MACE-MPA-0 (machine-learned potential) predicts that monoclinic AlGaO3 (C2/m) has a cell volume per atom of 10.4 Å³/atom.

DFT-r2SCAN predicts that ordered Ba2Hf0.5Zr0.5PbO6 (I4/mmm) has a cell volume per atom of 15.2 Å³/atom.

revPBE+D3(BJ) predicts that BiSbSeTe2 (R3m) has a cell volume per atom of 30.8 Å³/atom.

DFT (LDA) predicts that YCI (C2/m) has a cell volume per atom of 23.1 Å³/atom. As measured, it has a volume of 24.03 Å³/atom (diffraction).

DFT-PBE gives CdInS2Br (C2/m) a cell volume per atom of 25.3 Å³/atom.

PET-MAD-S 1.6 (machine-learned potential) predicts that GaAl2Sb3 (P3m1) has a cell volume per atom of 29.3 Å³/atom.

DFT-r2SCAN gives hcp elemental magnesium (P63/mmc) a cell volume per atom of 22.4 Å³/atom. When it is measured, the volume is 23.79 Å³/atom (diffraction).

r2SCAN+D3(BJ) predicts that RbKSeBr3Cl3 (R3m) has a cell volume per atom of 29.3 Å³/atom.

DFT-PBEsol predicts that ordered Sn0.25Si0.75 (P3m1) has a cell volume per atom of 23.3 Å³/atom.

PBE+D3(BJ) predicts that TiPtSe3Te (Cm) has a cell volume per atom of 22.1 Å³/atom.

DFT-PBEsol gives Al2NP (R3m) a cell volume per atom of 14.9 Å³/atom.

MACE-MPA-0 (machine-learned potential) predicts that Fe3CoB4 (Pmn21) has a cell volume per atom of 7.7 Å³/atom.

SevenNet-l3i5 (machine-learned potential) predicts that Nb2WVO8 (P2/m) (remark: doubtful: it relaxed to a cell whose proportions differ from the given one's by over 8%) has a cell volume per atom of 12.1 Å³/atom.

DFT-PBEsol gives hafnon (hafnium(IV) silicate) (remark: doubtful) a cell volume per atom of 10.7 Å³/atom. Measurements on HfSiO4 (I41/amd) find a volume of 10.73 Å³/atom (diffraction).

PBE+D3(BJ) gives HfZrBr2Cl6 (P1) a cell volume per atom of 28.8 Å³/atom.

PET-MAD-S 1.6 (machine-learned potential) gives AgIn (P-6m2) a cell volume per atom of 20.6 Å³/atom.

DFT-PBEsol gives MgZn2O3 (P3m1) a cell volume per atom of 11.8 Å³/atom.

CHGNet 0.3.0 (machine-learned potential) gives CaCo2As2 (I4/mmm) a cell volume per atom of 16.5 Å³/atom.

DFT-PBE predicts that NaLiSe (F-43m) has a cell volume per atom of 22.8 Å³/atom.

SevenNet-0 (machine-learned potential) predicts that NaBi4O6I (P6/mmm) has a cell volume per atom of 25.6 Å³/atom.

DFT-PBE predicts that Zn2SnSiN4 (Pc) has a cell volume per atom of 12.2 Å³/atom.

DFT-PBEsol predicts that ordered Sn0.5Si0.25Ge0.25O2 (P1) has a cell volume per atom of 16.7 Å³/atom.

rev-vdW-DF2 predicts that zinc blende Si0.5Ge0.5 has a cell volume per atom of 22.0 Å³/atom.

DFT-PBEsol gives Ta4Nb4C5P3 (Cm) a cell volume per atom of 13.1 Å³/atom.

WC predicts that CdZn3Se4 (P-43m) has a cell volume per atom of 24.4 Å³/atom.

PET-MAD-S 1.6 (machine-learned potential) gives ordered Sn0.375Si0.5Ge0.125 (Cm) a cell volume per atom of 25.7 Å³/atom.

MACE-MPA-0 (machine-learned potential) predicts that BeCd4Se2Te3 (Cm) has a cell volume per atom of 30.8 Å³/atom.

DFT-PBEsol gives Mg2SiO4 (Fd-3m) a cell volume per atom of 9.4 Å³/atom. Experiment gives it a volume of 9.36 Å³/atom (diffraction).

DFT-PBE gives WTiO4 (I-4m2) a cell volume per atom of 11.2 Å³/atom.

DFT-PBE gives ferroelectric LiNbO3 (R3c) a cell volume per atom of 10.9 Å³/atom. In the lab, it shows a volume of 10.63 Å³/atom (293 K, diffraction).

DFT-PBEsol gives SrCa4 (I4/m) a cell volume per atom of 42.7 Å³/atom.

DFT-PBE gives Cu3Au-type ZnPt3 a cell volume per atom of 15.1 Å³/atom. Experiment gives it a volume of 14.75 Å³/atom (diffraction).